Calculated properties

C10H12N4O5S2Zn in No. 15 | r²SCAN+rVV10 | absolute value of the nuclear quadrupole coupling constant of sulfur 30.0 MHz | highest S NQR frequency 16.6 MHz
LaCe3Ac4N8 in No. 166 | r²SCAN | D(EF) 0.64 per eV per atom
CsKPtSe2 in No. 44 | r²SCAN+rVV10 | DOS effective mass md* of the conduction band 2.6 m₀ | conduction band effective density of states Nc at 300 K 1e+20 cm⁻³ | CB1–CB2 separation 1.84 eV | hole effective mass 1.2 m₀ | DOS effective mass m*_DOS (holes) 1.4 m₀ | effective density of states for holes at T = 300 K 4e+19 cm⁻³
Ba4GaBi8 in No. 25 | r²SCAN+rVV10 | nearest-neighbour Ga–Bi distance 2.85 angstrom | distance between nearest bismuth atoms 3.14 angstrom | nearest-neighbour Ba–Bi distance 3.53 angstrom | nearest-neighbour Ba–Ga distance 3.74 angstrom
Cs2ReBr6 in No. 225 | r²SCAN+rVV10 | DOS effective mass md* of the conduction band 2.6 m₀ | conduction band effective density of states Nc at 300 K 1.1e+20 cm⁻³ | splitting between the lowest CB and the next like-spin CB 0.12 eV | hole effective mass 2.3 m₀ | DOS effective mass m*_DOS (holes) 3.2 m₀ | effective density of states for holes at T = 300 K 1.4e+20 cm⁻³
CrMn2Pt in No. 139 | r²SCAN + SOC | magnetocrystalline anisotropy constant 8.20 MJ/m³ | magneto-crystalline anisotropy energy E_MCA 1.0 meV per magnetic atom | magnetic anisotropy field HK 23 T | hardness parameter κ 3.60 | theoretical (BH)_max 159 kJ/m³ | spin magnetization 0.89 T
Ni3TeO6 in R-3 | HSE06 | size of the largest magnetic moment inside any nickel atomic sphere 1.71 Bohr magnetons [observed: Ni3TeO6 (R3): ordered moment 2.03 μB (for Ni, neutron powder diffraction)]
YMnIr in No. 74 | r²SCAN | bare Drude plasma energy 3.77 eV | minimum principal-axis bare plasma energy ħω_p,min 3.65 eV | lowest-energy plasmon 12.90 eV | −Re(ε)/Im(ε) at a wavelength of 633 nm 0.06 | solar absorptance at zero transmittance 43 % | light transmittance τv of a 10 nm layer 25 %
Mg(HSO4)2 in No. 14 | r²SCAN | DOS effective mass md* of the conduction band 0.55 m₀ | conduction band effective density of states Nc at 300 K 1e+19 cm⁻³ | CB1–CB2 separation 1.87 eV | hole effective mass 4.0 m₀ | DOS effective mass m*_DOS (holes) 4.2 m₀ | effective density of states for holes at T = 300 K 2.1e+20 cm⁻³
Sr3Ag2Ge3 in Cmcm | r²SCAN | mean net atomic charge of Sr from Bader analysis 1.38 e | mean net atomic charge of Ag from Bader analysis -0.60 e | mean net atomic charge of Ge from Bader analysis -0.98 e
TaNbVO6 in No. 163 | r²SCAN+U | DOS effective mass md* of the conduction band 4.1 m₀ | conduction band effective density of states Nc at 300 K 2.1e+20 cm⁻³ | splitting between the lowest CB and the next like-spin CB 0.00 eV | hole effective mass 9.1 m₀ | DOS effective mass m*_DOS (holes) 9.8 m₀ | effective density of states for holes at T = 300 K 7.7e+20 cm⁻³
PaBr3Cl in No. 63 | r²SCAN+rVV10 | nearest-neighbour Pa–Br distance 2.70 angstrom | nearest-neighbour Pa–Cl distance 2.74 angstrom
SrIrSi in No. 64 | r²SCAN | ε2 at 3 eV excluding the intraband (Drude) term 7.6 | ε2 at 5 eV excluding the intraband (Drude) term 5.4
Ba7Ge6 in No. 62 | r²SCAN | bulk elastic modulus 28 GPa
AgAl(SeO3)2 in No. 33 | r²SCAN | hole effective mass along b 3.0 m₀ | hole eff. mass (c direction) 3.6 m₀ | hole effective mass along the a axis 5.2 m₀
NiRh4Zn2Ge in P4/mmm | r²SCAN | bulk elastic modulus 214 GPa